Simulation summary

AlMgSiN3 in P21 | G0W0+BSE | n at 589 nm including e–h interaction: 2.042
rhombohedral lanthanum aluminium oxide, +1.6% uniaxial strain along [0001], other dimensions held | HSE06+BSE | n at 589 nm including e–h interaction: 2.153 [experiment: unstrained LaAlO3 (R-3c): refractive index = 2 (at 1240 nm, spectroscopic ellipsometry)]
ScLuGe2O7 in C2 | HSE06+BSE | n at 589 nm including e–h interaction: 1.957
wurtzite zinc monoselenide, -1% biaxial strain in the (11-20) plane | G0W0+BSE | n at 589 nm including e–h interaction: 2.675 [experiment: unstrained ZnSe (F-43m): refractive index = 2.42 (at 7000 nm)]
Zn2ScSbO6 in R3, +3.6% uniaxial strain along [0001], other dimensions held | HSE06+BSE | n at 589 nm including e–h interaction: 2.079
Ga2Al3N5 in Imm2, at 5 GPa | HSE06+BSE | n at 589 nm including e–h interaction: 2.297
ordered Ga0.5Al0.5N in Pmn21, -3% biaxial strain in the (001) plane | HSE06+BSE | n at 589 nm including e–h interaction: 2.274
β-gallium monosulfide, +2.25% uniaxial strain along [0001] | HSE06+BSE | n at 589 nm including e–h interaction: 2.731 [experiment: unstrained GaS (P63/mmc): refractive index = 2.715 (at 633 nm)]
ordered KBa0.5Sr0.5I3 in R3 | HSE06+BSE | n at 589 nm including e–h interaction: 2.000
Be4Si3CN8 in C2, -3.6% uniaxial strain along [001] | HSE06+BSE | n at 589 nm including e–h interaction: 2.176
zinc zirconate in R3c | HSE06+BSE | n at 589 nm including e–h interaction: 2.224
Al2GaN3 in P63mc, -1% biaxial strain in the (0001) plane | HSE06+BSE | n at 589 nm including e–h interaction: 2.258 [experiment: Al2GaN3 (alloy, P63mc): refractive index = 2.211 (film, along c, prism coupling at 632.8 nm)]
ordered Mg0.25Cd0.25Zn0.5S in I-42m, +1.5% uniaxial strain along [110] | HSE06+BSE | n at 589 nm including e–h interaction: 2.481
ordered Mg0.75Zn0.25O in Cmmm, +2% biaxial strain in the (001) plane, other dimensions held | G0W0+BSE | n at 589 nm including e–h interaction: 1.867
ordered Ge0.5Si0.5O2 in I41md, +2% uniaxial strain along [110], other dimensions held | G0W0+BSE | n at 589 nm including e–h interaction: 1.913
MgLi2Br4 in Cmmm, +1.5% shear strain between [100] and [001] | HSE06+BSE | n at 589 nm including e–h interaction: 2.027